crystal & symmetry & case & theory & remark & result & measured \\
\hline
AlN & P63/mmc & - & r2SCAN+rVV10 & - & CBM effective mass 0.31 mₑ & - \\
Ga3Al3P2As4 & P3m1 & +3.38% shear strain between [1-100] and [0001] & optB88-vdW & - & CBM effective mass 0.10 mₑ & - \\
Cl$_2$CsK & Cmcm & - & DFT-PBE & - & mean atomic volume 37.6 Å³ per atom & - \\
AlIn$_3$O$_6$ & R3 & - & mBJ & doubtful & hole conductivity effective mass (directional harmonic mean) 3.106 mₑ & - \\
Mn$_2$SeTe & C222 & under uniaxial strain of +2% in the [001] direction & DFT-r2SCAN & - & largest on-site spin moment 4.241 μB & - \\
fcc In & - & - & DFT-PBEsol & - & D$_{calc}$ 7.431 g/cc; ⟨d$_{NN}$⟩ 3.311 Å; a-axis lattice constant 4.682 Å; ⟨d$_{NN}$⟩ (In site, 12-fold coordination) 3.311 Å & In (face-centred tetragonal, I4/mmm): density = 7.3 g/cm³ (293 K) \\
HfN$_6$Zr$_5$ & P$\bar{6}$m2 & biaxially strained by +3.6% in the (10$\bar{1}$0) plane & PET-MAD-S 1.6 (machine-learned potential) & - & strain-induced change in total energy 50.14 meV per atom; average in-plane stress (σ$_{xx}$ + σ$_{yy}$)/2 (tensile > 0) 17.39 GPa & - \\
cubic perovskite AlLaO$_3$ & - & at 3 gigapascals & DFT (LDA) & - & computed VBM–CBM gap 3.51 eV & AlLaO3 (amorphous) at ambient pressure: band gap = 5.6 eV \\
zinc-blende BrCu & - & +1.6% [110] uniaxial strain, lateral dimensions fixed & DFT-PBE & - & computed direct gap E$_g$,dir 0.506 eV & unstrained BrCu (cubic, F-43m): band gap = 2.94 eV (300 K, direct) \\
CSi$_3$ & R3m & at 15 gigapascals & DFT-PBEsol & - & a-axis lattice constant 3.134 Å; D$_{calc}$ 3.138 g/cc; ⟨d$_{NN}$⟩ 1.961 Å; smallest first-neighbour distance of silicon 1.861 Å; longest Si–neighbour distance in the first coordination sphere 2.276 Å; ΔV/V -10.26 % & - \\
Ni3S4 & Fd-3m & - & DFT-PBE & - & density of states within about 0.4 eV of the Fermi energy 0.608 states/eV per atom & - \\
F$_3$Ti & - & sheet, biaxial strain ε$_∥$ = -1% & HSEsol & - & largest on-site spin moment 0.929 μB & - \\
CdO$_4$Zn$_3$ & Amm2 & - & WC & doubtful: the gap is so narrow that the bands may be inverted & CBM effective mass 0.08 mₑ & - \\
MgGeSi2As4 & I-4 & - & DFT-PBEsol & - & enthalpy of formation -0.03 eV atom⁻¹ & - \\
CdSe$_2$Sn & R$\bar{3}$m & constrained to the SnZnSe$_2$ lattice & DFT-PBEsol & - & computed VBM–CBM gap 0.00 eV & - \\
Ni2Al & P-3m1 & - & DFT-PBEsol & - & mean atomic volume 11.2 Å³ per atom & - \\
C$_4$CrTi$_2$V & C2/m & biaxially strained by -1.6% in the (100) plane & DFT-r2SCAN & - & a-axis lattice constant 9.993 Å; unit cell dimension b 2.922 Å; unit-cell parameter c 5.067 Å; D$_{calc}$ 5.616 g/cc; ⟨d$_{NN}$⟩ 2.072 Å; smallest first-neighbour distance of titanium 2.120 Å & - \\
CuF2 & Pbca & - & rVV10 & not the ground state & enthalpy of formation -1.64 eV atom⁻¹ & CuF2 (P21/c): formation enthalpy = -539.74 kJ/mol (298 K) \\
Ti3NiSi8 & Pm-3m & - & DFT (LDA) & without LO-TO splitting & ω$_{max}$(Γ) 436 cm⁻¹ & - \\
AlRh$_3$ & P$\bar{6}$m2 & - & DFT-PBEsol & - & resistivity–mean free path product in the basal plane 6.158 10⁻¹⁶ Ω m²; out-of-plane (c-axis) ρλ product 12.62 10⁻¹⁶ Ω m² & - \\
AlIn$_2$O$_6$Sc & R3 & under uniaxial strain of -4.5% in the [0001] direction & DFT-PBEsol & - & ⟨ε$_⊥$⟩ 1.071 % & - \\
N$_2$SiZn & P$\bar{6}$m2 & - & r2SCAN+D3(BJ) & - & lowest zone-center optical phonon frequency (negative if imaginary) -474.5 cm⁻¹ & - \\
O$_3$PbZr & Amm2 & under uniaxial strain of +0.75% in the [010] direction & DFT-PBEsol & - & a-axis lattice constant 4.110 Å; unit cell dimension b 5.907 Å; unit-cell parameter c 5.977 Å; D$_{calc}$ 7.928 g/cc; ⟨d$_{NN}$⟩ 2.097 Å; smallest first-neighbour distance of lead 2.352 Å & O3PbZr (Amm2): a = 4.134, b = 5.89, c = 5.897 Å (diffraction, on the paper's own axes); unstrained O3PbZr (Pbam): density = 8.3 g/cm³ \\
GeSi5C6 & P31m & -0.5% biaxial strain in the (10-10) plane & GW (G0W0 from PBE) & - & computed direct gap E$_g$,dir 3.156 eV & - \\
BaHf$_2$O$_6$Sr & P4/mmm & under uniaxial strain of +0.5% in the [001] direction & DFT-r2SCAN & - & strain-induced change in total energy 0.308 meV per atom; applied uniaxial stress (σ > 0 for tension) 1.603 GPa & - \\
AlB2-type B$_2$Ti & P6/mmm & - & DFT-PBEsol & - & D$_{calc}$ 4.592 g/cc; ⟨d$_{NN}$⟩ 1.949 Å; a-axis lattice constant 3.018 Å; unit-cell parameter c 3.186 Å; ⟨d$_{NN}$⟩ (Ti site, 12-fold coordination) 2.361 Å & density = 4.5 g/cm³ (pore-free), a = 3.027, c = 3.23 Å (polycrystal, X-ray diffractometry) \\
La$_2$O$_6$VZn & P4/mmm & - & DFT-PBE & - & density of states within about 0.2 eV of the Fermi energy 0.299 states/eV per atom; electron spin polarization in an energy window around E$_F$ 77.75 %; largest on-site spin moment 0.776 μB & - \\
LiO$_3$Os & R$\bar{3}$c & biaxially strained by -3% in the (0001) plane & DFT-r2SCAN & - & density of states within about 0.2 eV of the Fermi energy 0.569 states/eV per atom; strain-induced change in total energy 17.81 meV per atom; average in-plane stress (σ$_{xx}$ + σ$_{yy}$)/2 (tensile > 0) -9.814 GPa & - \\
N-phase NaNbO$_3$ & - & - & DFT-PBEsol & - & ε(0) 52.5 & NaNbO3 (Pbcm): static permittivity = 260 (298 K, at 1 kHz) \\
FeInLi$_2$Se$_4$ & F222 & - & DFT-PBE & - & mean atomic volume 20.9 Å³ per atom & - \\
MgCdZn6O8 & Cm & +0.5% biaxial strain in the (001) plane & MACE-MPA-0 (machine-learned potential) & - & mean atomic volume 12.9 Å³ per atom & - \\
LiBi & P4/mmm & - & DFT (LDA) & - & computed VBM–CBM gap 0.00 eV & band gap = 0 eV (α, L1_0, a metal, no gap) \\